First-principles data

* Au2B2Se3S [C2]: HSE calculated least direct gap 1.83 eV, calculated band gap with spin-orbit coupling 1.76 eV, calculated least direct gap with spin-orbit coupling 1.76 eV
* orthorhombic Sc2CO [Pmmn, orthorhombic]: HSE calculated least direct gap 0.33 eV, calculated band gap with spin-orbit coupling 0.30 eV, calculated least direct gap with spin-orbit coupling 0.33 eV
* Fe3O2F4 [C2/m]: HSE calculated least direct gap 1.39 eV
* rhombohedral C3H18N3Na3O9S3 [R-3, rhombohedral]: HSE calculated least direct gap 4.24 eV, calculated band gap with spin-orbit coupling 4.20 eV
* monoclinic CsKHfSe3 [C2/c, monoclinic]: r2SCAN+rVV10 calculated least direct gap 2.26 eV, calculated band gap with spin-orbit coupling 2.10 eV
* trigonal ErAcNpO6 [P-31c, trigonal]: HSE (remark: 4f levels left out) calculated least direct gap 3.96 eV
* monoclinic Na3DyEr2S6 [C2/m, monoclinic]: HSE (remark: 4f levels left out) calculated least direct gap 3.64 eV
* monoclinic RuSe2 [P21/m, monoclinic]: HSE calculated least direct gap 0.68 eV, calculated band gap with spin-orbit coupling 0.37 eV, calculated least direct gap with spin-orbit coupling 0.71 eV; vs experiment: RuSe2 (Pa-3): band gap 0.9 eV
* monoclinic KYCoBr6 [C2, monoclinic]: HSE calculated least direct gap 4.05 eV
* δ-GeS2 [I41/acd]: HSE calculated least direct gap 3.37 eV, calculated band gap with spin-orbit coupling 3.36 eV; vs experiment: GeS2 (amorphous): optical gap 3.15 eV
* InS [Pnnm]: GW (G₀W₀@r2SCAN) calculated least direct gap 2.68 eV, quasiparticle weight at valence top 0.76, quasiparticle weight at conduction bottom 0.79, calculated band gap with spin-orbit coupling 2.37 eV, calculated least direct gap with spin-orbit coupling 2.68 eV; vs experiment: smallest direct gap 2.45 eV (single crystal, 290 K, electroreflectance), band gap 1.9 eV (single crystal, 300 K, optical measurements)
* tetragonal AlAmO3 [I4/mcm, tetragonal]: HSE calculated least direct gap 2.94 eV
* monoclinic NaPaNp2O8 [C2, monoclinic]: HSE calculated least direct gap 3.27 eV
* C10H10Cl6N2Pt [Ibam]: r2SCAN+rVV10 calculated least direct gap 1.89 eV, calculated band gap with spin-orbit coupling 1.81 eV
* triclinic P2TeO7 [P-1, triclinic]: HSE calculated least direct gap 5.63 eV, calculated band gap with spin-orbit coupling 5.37 eV, calculated least direct gap with spin-orbit coupling 5.49 eV
* RbO2 [Immm]: r²SCAN calculated least direct gap 0.63 eV
* HgGeSe [Pmn21]: r2SCAN+rVV10 calculated least direct gap 1.11 eV, calculated band gap with spin-orbit coupling 0.34 eV
* hexagonal BaTiS3 [P63/mmc]: HSE calculated least direct gap 0.14 eV, calculated band gap with spin-orbit coupling 0.14 eV, calculated least direct gap with spin-orbit coupling 0.14 eV; vs experiment: band gap 0.27 eV (lowest infrared absorption edge), band gap 0.35 eV (lowest absorption edge in polarised infrared transmission)
* monoclinic C6H13CdNO9 [P21, monoclinic]: HSE calculated least direct gap 6.46 eV, calculated band gap with spin-orbit coupling 6.39 eV
* tetragonal PdSe [P42/m, tetragonal]: HSE calculated least direct gap 0.69 eV, calculated band gap with spin-orbit coupling 0.29 eV, calculated least direct gap with spin-orbit coupling 0.68 eV; vs experiment: band gap 0.2 eV (thermal gap)
* monoclinic K2GdP2S7 [C2, monoclinic]: r2SCAN+rVV10 calculated least direct gap 2.47 eV
* tetragonal RbAu4TlP2 [I-4, tetragonal]: r2SCAN+rVV10 calculated least direct gap 1.20 eV, calculated band gap with spin-orbit coupling 0.74 eV
* TlUTe2Br [P21/m]: HSE calculated least direct gap 1.44 eV
* tetragonal NaOsCl6 [P42/m, tetragonal]: HSE calculated least direct gap 2.29 eV